Computed values

## monoclinic Lu2InSn3O6 (No. 12), under biaxial strain of -3% in the (010) plane, other dimensions fixed
DFT (PBEsol) results
calculated bandgap: 0.00 eV

## trigonal GaAlBP3 (No. 156)
DFT (PBEsol) results
compression modulus: 99 GPa

## trigonal K2Mg2Si2O7 (No. 162)
PET-OMAD-S (machine-learned potential) results
volume per atom: 11.3 Å^3/atom

## monoclinic MgPb3Sn2Te6 (No. 12), 4 GPa
r2SCAN meta-GGA results
calculated smallest direct gap: 0.676 eV

## Nb2CoIr3 (C2/m)
r2SCAN meta-GGA results
net magnetization: 0.28 μ_B/atom

## rhombohedral LaPO3 (No. 160)
PET-OMAD-S (machine-learned potential) results
volume per atom: 15.8 Å^3/atom

## tetragonal Ba2YO3F (No. 129)
HSE06 hybrid DFT results
formation energy per atom: -3.30 eV per atom

## orthorhombic V2CuRuNi2Ga2 (No. 21)
DFT (PBEsol) results
lowest optical phonon frequency at Γ (imaginary shown as negative): 72.34 cm⁻¹

## orthorhombic Cd2HgSeTe2 (No. 44)
r2SCAN meta-GGA results
lattice constant a: 4.568 Å
unit-cell parameter b: 4.568 Å
lattice parameter c: 19.12 Å
density ρ: 6.322 g/cm³
avg. NN distance r_NN: 2.762 Å

## monoclinic SrSe2 (No. 15)
DFT-LDA results
volume per atom: 27.1 Å^3/atom

## LiBa2RuO6 (Fm-3m)
SOGGA results
remark: without LO-TO splitting
highest-frequency Γ mode without LO–TO splitting: 718 cm⁻¹

## tetragonal Mn3AuN (No. 115)
MS1 results
D(E) averaged from about 0.4 eV below to about 0.4 eV above E_F: 0.532 states/eV per atom
maximum spin magnetic moment on a single atom: 3.462 μ_B

## cubic Ba2ZrGeO6 (No. 225)
DFT (PBEsol) results
density ρ: 6.797 g/cm³
avg. NN distance r_NN: 2.133 Å
lattice constant a: 8.053 Å
⟨d⟩ from the Ge site to its 6 NNs: 1.934 Å

## orthorhombic HfWTi2Si4 (No. 25)
DFT (PBEsol) results
remark: without LO-TO splitting
highest-frequency Γ mode without LO–TO splitting: 417 cm⁻¹

## cubic Cd3PbSe4 (No. 221)
PET-OMat-S (machine-learned potential) results
volume per atom: 25.4 Å^3/atom

## Sc3GaN (Pm-3m)
DFT (PBEsol) results
remark: without LO-TO splitting
highest-frequency Γ mode without LO–TO splitting: 541 cm⁻¹

## rhombohedral Ti4C3 (No. 160), cell parameters taken from Mo4C3
DFT (PBEsol) results
remark: doubtful
e-ph resistivity at 300 K (I ∥ ab): 52.80 μΩ-cm
ρ_c (phonon-limited, 300 K): 590.6 μΩ-cm
total EPC strength λ: 2.385
electron mean free path at 300 K: 9.948 nm

## tetragonal Mg4InSn (No. 123)
PET-MAD-S 1.6 (machine-learned potential) results
elastic stiffness c44: 33.52 GPa
ν (Hill average): 0.219
polycrystalline longitudinal elastic wave velocity v_l: 4.681 km s⁻¹
polycrystalline transverse sound velocity: 2.808 km s⁻¹
Debye temperature (elastic): 313.1 K

## orthorhombic W2TaAl3 (No. 65)
r2SCAN meta-GGA results
formation energy per atom: -0.10 eV per atom

## orthorhombic MgTaPt6 (No. 65)
PET-MAD-S 1.6 (machine-learned potential) results
G_VRH: 90.73 GPa
Young's modulus (Voigt–Reuss–Hill average): 235.5 GPa
max. Γ phonon freq. (computed cell): 277.9 cm⁻¹
alloy formation enthalpy from the I4/mmm parent compounds TaPt3 and MgPt3: -27.89 meV/atom
ν (Hill average): 0.298
polycrystalline longitudinal elastic wave velocity v_l: 4.138 km s⁻¹

## rhombohedral CuZnSn2O6 (No. 146)
r2SCAN meta-GGA results
remark: doubtful: the run may have ended in a false, metastable or unconverged electronic or spin state; without LO-TO splitting
highest-frequency Γ mode without LO–TO splitting: 688 cm⁻¹

## monoclinic ReSeS (No. 10)
r2SCAN+rVV10 results
D(E) averaged from about 0.4 eV below to about 0.4 eV above E_F: 0.325 states/eV per atom

## hexagonal Ni2CuSn (No. 194)
HSEsol results
volume per atom: 13.5 Å^3/atom
lab value: Ni2CuSn (Fm-3m): volume = 13.05 Å³/atom (diffraction)

## trigonal ordered ScIn0.5Ga0.5O3 (No. 164), 6 GPa
HSE06 hybrid DFT results
volume per atom: 11.7 Å^3/atom

## hexagonal N (No. 194), uniaxially strained by +4.5% along [11-20], zero transverse strain
r2SCAN+D3(BJ) results
energy difference ΔE with respect to the unstrained lattice: -1.318 meV/atom
uniaxial stress (tension positive): 0.227 GPa

## rhombohedral CdScAsS (No. 160)
r2SCAN meta-GGA results
hole effective mass m_h* harmonically averaged over directions: 1.628 m₀

## B1 InN, uniaxially strained by +1% along [111], zero transverse strain
DFT-LDA results
remark: doubtful: the gap is so narrow that the bands may be crossed or inverted
calculated bandgap: 0.07 eV
lab value: unstrained InN (P63mc): band gap = 0.7 eV (approximate)

## BeCdPb2Bi4 (I-4)
HSE06 hybrid DFT results
volume per atom: 35.5 Å^3/atom

## cubic W (No. 223), (110) in-plane biaxial strain of +2.4%
DFT (PBEsol) results
volume per atom: 16.4 Å^3/atom
lab value: unstrained W (Pm-3n): volume = 16.42 Å³/atom (diffraction)

## cubic HgPt3Al8 (No. 221)
DFT-LDA results
formation energy per atom: -0.71 eV per atom

## LaPdZnGe2 (I-4m2), +2% biaxial strain in the (110) plane, other dimensions held
BEEF-vdW results
D(E) averaged from about 0.2 eV below to about 0.2 eV above E_F: 0.288 states/eV per atom
energy difference ΔE with respect to the unstrained lattice: 8.978 meV/atom
mean in-plane stress σ_∥ (positive = tensile): 3.483 GPa

## cubic MgScIrRh (No. 216)
DFT (PBEsol) results
room-temperature resistivity: 4.2 μΩ-cm